Simulation summary

## B2NP (Cm), -0.75% biaxial strain in the (001) plane
GFN1-xTB (tight binding) results
calculated electronic band gap: 2.00 eV

## cubic Laves phase NaAu2
DFT-PBEsol results
frequency of the lowest Γ-point optical mode (negative values denote imaginary frequencies): 54.23 cm-1

## zinc-blende mercury selenide, +4.5% biaxial strain in (001), no Poisson relaxation
MACE-MPA-0 (machine-learned potential) results
frequency of the lowest Γ-point optical mode (negative values denote imaginary frequencies): 79.03 cm-1

## C11b niobium disilicide (I4/mmm), +0.5% (001) biaxial strain
DFT-PBE results
calculated electronic band gap: 0.00 eV
experiment: unstrained NbSi2 (P6222): band gap 0 eV (a metal, no gap)

## Zr3Si3N8 (R3)
MACE-MPA-0 (machine-learned potential) results
bulk modulus: 128 GPa

## TaSiAs (P4/nmm)
PET-OMAD-S (machine-learned potential) results
remark: without LO-TO splitting
ω_max(Γ): 418 cm-1
experiment: TaSiAs (P4/nmm): highest zone-centre phonon 420 cm⁻¹ (nanostructure, Raman)

## CsTlBrF2 (Imm2), [001] axis strained uniaxially by +2%
PBE+D3(BJ) results
calculated lowest direct band-gap energy E_dir: 2.429 eV

## NbNBr, nanosheet
DFT-PBEsol results
remark: doubtful
E_vac − E_F: 4.85 eV